First-principles data

## NiSi (Pmmn, no. 59), pressurized to 12 GPa
GFN1-xTB (tight binding) results
remark: doubtful: it relaxed to a cell whose proportions differ from the given one's by over 8%
average volume per atom: 12 Å³ per atom
expt.: NiSi (Pnma) at ambient pressure: volume = 12.10 Å³/atom (diffraction)

## Pt7Ni (P2/m), +2% biaxial strain in the (001) plane, other dimensions held
DFT-PBEsol results
net magnetic moment μ: 0.2 Bohr magnetons per atom

## NiCu3 (Cmmm, no. 65)
DFT-PBEsol results
ΔEf: 0.0 eV/atom

## Sr2ZrTiO6 (I4/m, no. 87), applied [100]–[001] shear of +5.4%
DFT-PBEsol results
remark: doubtful
directionally averaged hole effective mass (harmonic mean): 2.192 m0

## CdHgBe2S4 (P3m1, no. 156), under uniaxial strain of -1.5% in the [0001] direction
HSE06@PBE results
theoretical Eg: 2.1 eV

## Ag3NiAl4 (R3, no. 146)
DFT-PBE results
N(E) within ~0.2 eV of EF: 0.306 states/eV per atom

## Nd4Ni13B4 (Cmmm, no. 65)
DFT-PBE results
unit cell dimension a: 12.15 Å
cell length b: 12.23 Å
lattice parameter c: 3.951 Å

## SnAl4 (I4/mmm, no. 139)
MACE-MPA-0 (machine-learned potential) results
GH: 11.81 GPa
Young's modulus (Voigt–Reuss–Hill average): 33.20 GPa
second-order elastic constant C11: 87.61 GPa
second-order elastic constant C12: 44.16 GPa
second-order elastic constant C13: 48.35 GPa
second-order elastic constant C33: 72.32 GPa